Computed values

Within rSCAN, a (010)-oriented O7 Sc2 Zr2 surface (space group C2/m) (13.3 Å thick film) (remark: doubtful: it includes the strain energy of another functional's geometry) is found to have a surface formation energy of 1.18 J m⁻².
Within GGA-PBEsol, Al1 As1 Se1 Zn1 (space group R3m) is found to have an effective mass of electrons of 0.11 m_0.
Within GGA-PBEsol, a neutral Ge-site vacancy (V_Ge) (4-fold site) in Ga1 Ge3 Ir4 Y2 (space group P-4m2) (30-atom supercell) is found to have a D(E) averaged from about 0.4 eV below to about 0.4 eV above EF of 0.452 states/eV per atom.
Within r2SCAN+SOC, Zn on the Sn site (Zn_Sn) (next to 6 Pd and 3 Pt) in Pd1 Pt1 Sn1 (space group P-62m) (sublattice concentration 1/9) (remark: doubtful: it includes the strain energy of another functional's geometry) is found to have a substitution energy of 0.40 eV.
Nb6 Ti2 Zr1 (space group C2/m) was studied in HSE (remark: doubtful: it includes the strain energy of another functional's geometry), where its ΔEf equals 0.08 eV/atom.
a (001)-oriented C2 O6 Rb1 Sm1 surface (space group C2/c) (6.7 Å thick film) was studied in HSE, where its largest local spin magnetic moment μ_spin equals 4.908 μB.
Mn1 Ni2 Zn1 (space group Fm-3m) was studied in CHGNet 0.3.0 (machine-learned potential), where its mean atomic volume equals 12.0 Å³ per atom.
Measurements on undoped Sr2MnGe2OS6 (P-421m) find a band gap of 3.51 eV (optical). P substituting for O in Sr2MnGe2OS6 (space group P-421m) (1 in 4) was studied in GGA-PBEsol (remark: not the ground state), where its theoretical widest gap in the density of states around EF equals 0.452 eV and its theoretical electronic gap between occupied and empty levels equals 0.000 eV.